First-principles data

When Ni₂O₃(ClO₄) (No. 147) is calculated with DFT-r2SCAN, the calculated lowest direct bandgap is 1.78 eV. We ran r²SCAN+rVV10 on GaTeBr (Pnnm) and found that its calculated lowest direct bandgap is 2.46 eV. We ran r²SCAN+rVV10 on ordered In₀.₅Al₀.₅P (No. 122) and found that its calculated lowest direct bandgap is 1.93 eV. Measurements on In0.5Al0.5P (zincblende random alloy, F-43m) find a smallest direct gap of 2.6 eV (film, low-temperature optical absorption). We ran DFT-HSE06 on RhO(OH) (No. 31) and found that its calculated lowest direct bandgap is 3.24 eV. We ran DFT-HSE06 on K2NiF4 (I4/mmm) and found that its calculated lowest direct bandgap is 6.40 eV. When ordered In₀.₂₅Ga₀.₇₅As (No. 121) is calculated with DFT-HSE06, the calculated lowest direct bandgap is 0.99 eV. As measured, In0.25Ga0.75As (alloy, F-43m) has a band gap of 1.18 eV (film, strained on GaAs, optical measurement). We ran DFT-HSE06 on ordered InSb₀.₂₅As₀.₇₅ (No. 121) and found that its calculated lowest direct bandgap is 0.32 eV. When ZnAlF₅ (No. 71) is calculated with DFT-r2SCAN, the calculated lowest direct bandgap is 6.44 eV. When NiNbF₆ (No. 2) is calculated with r²SCAN+U, the calculated lowest direct bandgap is 0.83 eV. We ran r²SCAN+U on Al₂CrF₉ (No. 164) and found that its calculated lowest direct bandgap is 3.97 eV. We ran DFT-HSE06 on Ba₂(CO₃)(TeO₃) (No. 2) and found that its calculated lowest direct bandgap is 4.42 eV. We ran DFT-HSE06 on Ag₂HgS₂ (No. 14) and found that its calculated lowest direct bandgap is 1.59 eV. We ran DFT-HSE06 on CuGe₂N₃ (No. 36) and found that its calculated lowest direct bandgap is 1.69 eV. When HeSiO₂ (No. 155) is calculated with PBE0, the calculated lowest direct bandgap is 9.57 eV, the ρ is 2.12 g/cm³ and the formation energy ΔEcp relative to the most competing phases is 17 meV per atom. When ordered Hg₀.₅Zn₀.₅S (No. 122) is calculated with DFT-HSE06, the calculated lowest direct bandgap is 1.66 eV. When Bi₂FeTe₄ (No. 166) is calculated with r²SCAN+rVV10, the calculated lowest direct bandgap is 0.79 eV. We ran r²SCAN+U on MnFeF6 (P2/c) and found that its calculated lowest direct bandgap is 1.00 eV. When CuMnO2 (C2/m) is calculated with DFT-r2SCAN, the calculated lowest direct bandgap is 1.12 eV. When RhTe6Br3 (R-3c) is calculated with DFT-HSE06, the calculated lowest direct bandgap is 1.92 eV. We ran DFT-HSE06 on PbCuF₈ (No. 12) and found that its calculated lowest direct bandgap is 2.15 eV. We ran DFT-HSE06 on KAuI₃ (No. 139) and found that its calculated lowest direct bandgap is 0.65 eV. We ran DFT-HSE06 on ordered Cs₀.₅Li₀.₅Cl (No. 154) and found that its calculated lowest direct bandgap is 6.59 eV. We ran HSE06+D3 on YBr₃ (No. 148) and found that its calculated lowest direct bandgap is 5.16 eV, its ρ is 4.13 g/cm³ and its formation energy ΔEcp relative to the most competing phases is 11 meV per atom. In the lab, it shows a density of 3.95 g/cm³ (FeCl3 type). When NaTl4O2Br (C2/c) is calculated with DFT-HSE06, the calculated lowest direct bandgap is 1.22 eV. When Rb₃Mn₂F₉ (No. 5) is calculated with r²SCAN+U+rVV10, the calculated lowest direct bandgap is 1.15 eV. When K₂NiF₅ (No. 123) is calculated with DFT-HSE06, the calculated lowest direct bandgap is 3.56 eV and the ρ is 2.88 g/cm³. When Na₂S₂O₈ (No. 2) is calculated with DFT-HSE06, the calculated lowest direct bandgap is 6.35 eV. When BaBeSi₂O₆ (No. 4) is calculated with DFT-HSE06, the calculated lowest direct bandgap is 7.08 eV. We ran DFT-PBE on Pb₂S₅O₆(SO₄) (No. 1) and found that its calculated lowest direct bandgap is 3.08 eV. When DyBO3 (C2/c) is calculated with DFT-HSE06 (remark: 4f levels left out), the calculated lowest direct bandgap is 7.32 eV. We ran DFT-HSE06 on LuAgCu₄S₄ (No. 7) and found that its calculated lowest direct bandgap is 2.10 eV, its ρ is 6.17 g/cm³ and its formation energy ΔEcp relative to the most competing phases is 49 meV per atom. When (P2I4)(NH3) (P1) is calculated with DFT-HSE06, the calculated lowest direct bandgap is 3.02 eV.